Calculated properties

Task: estimate the r2SCAN+rVV10 shifted to the HSE06 gap result for HgGe2S4 [I4/m].
Answer: calculated onset above band gap 0.06 eV, onset of direct absorption at 10 per μm 3.01 eV, direct absorption at 589 nm 1.0 per μm and efficiency of an ideal solar cell 0.5 μm thick by direct absorption 18.4 %

Task: estimate the r2SCAN result for Nb4Sn2CN [P-3m1].
Answer: electrons per atom (filled shells, Nb 4d) 4.0, band centre from the Fermi level (filled shells, Nb 4d) -3.26 eV, electrons per atom (filled shells, Sn 5s) 1.4, band centre from the Fermi level (filled shells, Sn 5s) -8.07 eV, electrons per atom (filled shells, Sn 5p) 2.7 and band centre from the Fermi level (filled shells, Sn 5p) -3.68 eV

Q: What does r2SCAN give for tetragonal SrPdZnGa2 [I-4m2, No. 119]?
A: The states at the Fermi level per eV per atom of its element (Sr 4d) is 0.65, the states at the Fermi level per eV per atom of its element (Pd 4d) is 0.29, the states at the Fermi level per eV per atom of its element (Zn 3d) is 0.015, the states at the Fermi level per eV per atom of its element (Ga 4s) is 0.061 and the states at the Fermi level per eV per atom of its element (Ga 4p) is 0.69.

Q: What does r2SCAN give for ZrNb [P4/nmm]?
A: The volume is 20.6 Å³ per atom.

Task: estimate the r2SCAN+U result for LiCa2PuO6 [P21/c].
Answer: volume 12.6 Å³ per atom

Q: What does r2SCAN give for monoclinic lithium lanthanum polyphosphate [C2/c, No. 15]?
A: The elastic constant (C46) is 3.7 GPa.

Q: What does r2SCAN+U give for orthorhombic Np(PO4)F [Pnma, No. 62]?
A: The nearest neighbours (P–O) is 1.51 Å, the nearest neighbours (Np–O) is 2.21 Å and the nearest neighbours (Np–F) is 2.24 Å.

Task: estimate the r2SCAN result for monoclinic AgZn2In2 [C2/c, No. 15].
Answer: colour CIELAB (L*) 92, colour CIELAB (a*) -1, colour CIELAB (b*) 0.00 and colour CIELAB (C*) 1

Q: What does r2SCAN give for monoclinic HfTaO3N [P21, No. 4]?
A: The quadrupole coupling size (Ta) is 1872 MHz, the highest NQR line (Ta) is 386 MHz, the field gradient Vzz (N) is -1.35 ×10²¹ V/m², the field gradient's asymmetry (N) is 0.98, the quadrupole coupling size (N) is 0.665 MHz and the highest NQR line (N) is 0.662 MHz.

Task: estimate the HSE06 result for cubic VCrCoSi [F-43m, No. 216].
Answer: calculated least direct gap 1.40 eV, calculated band gap with spin-orbit coupling 0.95 eV and calculated least direct gap with spin-orbit coupling 1.39 eV

Task: estimate the r2SCAN result for trigonal Ni2Ga3 [P-3m1, No. 164].
Answer: shear modulus 76.8 GPa, Young's modulus 196 GPa, Poisson ratio 0.27, density 7.98 g/cm³, hydrostatic bulk modulus 143 GPa and universal anisotropy index 0.19

Q: What does r2SCAN give for tetragonal CaPd9Sb2 [P4/mmm, No. 123]?
A: The states at the Fermi level is 0.29 per eV per atom.

Q: What does r2SCAN give for CeGd3S4 [C2/m]?
A: The plasma frequency is 3.80 eV, the rms Fermi velocity is 4.88 ×10⁵ m/s, the resistivity times mean free path is 19.1 ×10⁻¹⁶ Ω m², the lowest plasma frequency is 3.02 eV, the highest plasma frequency is 4.38 eV and the resistivity times mean free path along best axis is 15.4 ×10⁻¹⁶ Ω m².

Task: estimate the r2SCAN+rVV10 result for rhombohedral zinc hexathiohypodiphosphate [R-3, No. 148].
Answer: formation energy -0.53 eV per atom

Task: estimate the r2SCAN+rVV10 result for triclinic C6H22Cl4N2Sn [P-1, No. 2].
Answer: volume 10.2 Å³ per atom
Experimentally, it has a volume of 10.92 Å³/atom (297 K, diffraction).

Task: estimate the r2SCAN result for monoclinic Ca2Mg3Cu2 [C2/m, No. 12].
Answer: shear modulus 22.2 GPa, Young's modulus 56.5 GPa, Poisson ratio 0.27, density 2.92 g/cm³, hydrostatic bulk modulus 41.2 GPa and universal anisotropy index 1.1